Calculated properties

Ba2GeTe2Se2 (space group P21/m) by r2SCAN+rVV10 -> crystal density 5.34 g cm⁻³, decomposition energy (negative if stable) -10 meV per atom, cohesive energy E_c 4.16 eV/atom
BaPd2P4 (space group I4/mmm) by r²SCAN -> atomic volume 20 Å³/atom
CuNiS2 (space group R3m) by r2SCAN+rVV10 -> atomic volume 15 Å³/atom
Li2ReBr6 (space group C2/m), scheme: MBD-FI, parts: layers by HSE06 without dispersion (on r2SCAN+rVV10's structures) -> exfoliation energy per unit area from dispersion-uncorrected HSE06 -1.9 meV/Å^2
BiGaTeO6 (space group P312) by HSE06 -> calculated lowest direct bandgap 3.74 eV [expt.: band gap = 3.49 eV (298 K, UV-vis diffuse reflectance)]
BaCu2S2 (space group I4/mmm) by r²SCAN -> atomic volume 19 Å³/atom [expt.: BaCu2S2 (Pnma): volume = 19.67 Å³/atom (diffraction)]
CuHgInTe3 (space group C2221), neutral Cu vacancy by r²SCAN -> net moment change per monovacancy (ΔM_vac) 0.00 μ_B
TbNi3Cu2 (space group P6/mmm) by r²SCAN -> crystal density 9.38 g cm⁻³, decomposition energy (negative if stable) 6 meV per atom, DOS at the Fermi level 0.65 per eV per atom
K2ZnI4 (potassium tetraiodozincate) (space group P21/m) by HSE06 -> calculated band gap 4.2 eV
BiGaSe3 (space group Ama2) by rev-vdW-DF2 -> heat of formation -0.4 eV/atom
Sc3Fe8Al (space group P3m1) by r²SCAN -> atomic volume 14 Å³/atom
PtCd2In (space group P42/mnm) by RPBE (remark: on (111)) -> PZC (RPBE) -0.96 V, RPBE electric double-layer capacitance 21.4 μF/cm²
LiBeBO3 (space group P21/c) by r2SCAN+rVV10 -> modulus of rigidity 59 GPa, E-modulus 148 GPa
Zn16Si7CO40 (11-1) (space group Cm) by r²SCAN -> surface energy γ 0.8 J/m2
AgMg3Al4(HPO4)4(PO4)4·8H2O (space group P1) by r²SCAN -> heat of formation -2.0 eV/atom
In2AsS (110) (space group P4/mmm) by r²SCAN -> work function 4.1 eV
LiY(SO4)2 (space group I-4) by r²SCAN -> heat of formation -2.2 eV/atom
HgIn2Se3 (space group Pmma) by r2SCAN+rVV10 -> calculated band gap 0.8 eV
Hf36CuSi17C18 (space group P-6m2) by r²SCAN -> crystal density 10.70 g cm⁻³, decomposition energy (negative if stable) 133 meV per atom, cohesive energy E_c 7.07 eV/atom, DOS at the Fermi level 0.38 per eV per atom
Sc2Zr8O19 (space group P-4m2) by DD-r2SCANH with spin-orbit coupling -> calculated band gap 4.7 eV
Sr3Ge2B6O16 (space group P-1) by HSE06 -> electron Fermi-surface complexity factor calculated with the HSE06 hybrid functional 1, HSE06 conduction-band effective mass in the light-mass direction 0.56 m_e, HSE06 electron effective mass along the heaviest direction 0.67 m_e, minimum same-k energy spacing from the lowest conduction band to the next near the conduction band minimum in HSE06 1.15 eV, assured HSE06 conduction-band complexity factor 1, assured DOS mass m_d* for electrons from HSE06 0.59 m_e
MgCdZn2Se4 (space group I-42m), interstitial Cu by r2SCAN+rVV10 -> lattice volume expansion due to a single copper interstitial 16.9 Å³, change in the cell's net magnetic moment due to a single copper interstitial 0.00 μ_B
La2ZnO4 (space group P42/ncm) by r²SCAN -> heat of formation -3.1 eV/atom
Bi2Ga2Te5 (space group P-3m1) by LDA -> atomic volume 29 Å³/atom
wolframite-type nickel(II) tungstate (010), on: cation, u: Ni 0 W 0 by r2SCAN+U with 0 eV on Ni and 0 eV on W -> energy of adsorption of H2O at a metal or metalloid ion site -0.99 eV, energy of adsorption of NH3 at a metal or metalloid ion site -1.26 eV, E_ads(H2O) − E_ads(NH3) on a metal or metalloid ion 0.26 eV
Hg5Cd2 (space group C2/m) by r2SCAN+rVV10 -> total magnetic moment per atom 0.0 Bohr magnetons per atom
Mg2AsN3 (space group Cmc21) by r²SCAN -> high-frequency dielectric constant ε_∞ (r2SCAN) 4.40
Sr2Mg(AsO4)2 (space group P21/c) by r²SCAN -> B_0 72 GPa
Ba2CaTeO6 (space group Fm-3m) by TASK -> calculated E_g,dir^TASK − E_g,fund^TASK 0.00 eV
Na5Ag3S4 (space group Pccm) by r²SCAN -> heat of formation -0.9 eV/atom
HoNi5Zn7 (space group Imm2) by r²SCAN -> heat of formation -0.3 eV/atom
SrPtSi2 (110) (space group Cmcm) by r2SCAN+rVV10 -> surface energy γ 1.1 J/m2